Simulation summary

| Crystal | Symmetry | System | Method | Remark | Magnetization M [μ_B/atom] | expt. |
|---|---|---|---|---|---|---|
| CuCr2IO6 | R3, rhombohedral | - | r²SCAN | - | 0.60 | - |
| NiAg2CuO4 | P2/m, monoclinic | - | GGA-PBEsol | - | 0.09 | - |
| Rh2CoSn | I4/mmm, tetragonal | - | DFT-LDA | - | 0.52 | saturation moment per atom = 0.61 μB |
| UIrSi | Pnma, orthorhombic | (001) plane strained biaxially by +0.5% | GGA-PBEsol | - | 0.35 | - |
| iron(III) fluoride | Pm-3m, cubic | up-down-up-down spin configuration | DFT-LDA | - | 0.00 | - |
| LiOsCl6 | R-3, rhombohedral | - | LC-ωPBE | - | 0.38 | - |
| CrPt5 | P4/mmm, tetragonal | - | DFT-LDA | - | 0.00 | - |
| UPt2P2 | P4/nmm, tetragonal | - | DFT-LDA | - | 0.48 | - |
| LaMnSiN | P4/nmm, tetragonal | - | HSE | - | 0.69 | - |
| MnPtSe4 | C2/m, monoclinic | - | rev-vdW-DF2 | - | 0.45 | - |
| TiVSn2S8 | P-3m1 | - | HSE06+D3(BJ) | - | 0.08 | - |
| CoRu2Sb | Fm-3m | - | WC | - | 0.66 | - |
| Li2CrBr4 | C2/m, monoclinic | - | HSE | - | 0.00 | - |
| Pt3Fe3Cu2 | Cmmm, orthorhombic | - | GGA-PBEsol | - | 1.26 | - |
| VTi2Si2C5 | P3m1, trigonal | (11-20) plane strained biaxially by +1.5% | r²SCAN | - | 0.09 | - |
| chromium sulfide chloride | Pmmn, orthorhombic | (001) plane strained biaxially by +1% | DFT-LDA | - | 1.00 | - |
| La2TbAg | Imm2, orthorhombic | - | GGA-PBEsol | not the ground state | 1.54 | - |
| CoCu | Pm-3m, cubic | - | GGA-PBEsol | - | 0.72 | - |
| RbLi6VO6 | R-3m, rhombohedral | - | r²SCAN | - | 0.00 | - |
| Ag2CuF4 | Cmce, orthorhombic | (001) plane strained biaxially by +1% | PBEsol+U+D3(BJ) | - | 0.14 | - |
| Hf5Mn4Cu | P4/mmm, tetragonal | - | WC | - | 0.17 | - |
| Hf2Pt2Co2ZnGa | P-4m2, tetragonal | under 6 GPa | vdW-DF2 | - | 0.00 | - |
| CrPt6Pb | P4/mmm, tetragonal | - | optB88-vdW | - | 0.37 | - |
| Ta2CrFe | P42/mmc | - | PBEsol+SOC | - | 0.07 | - |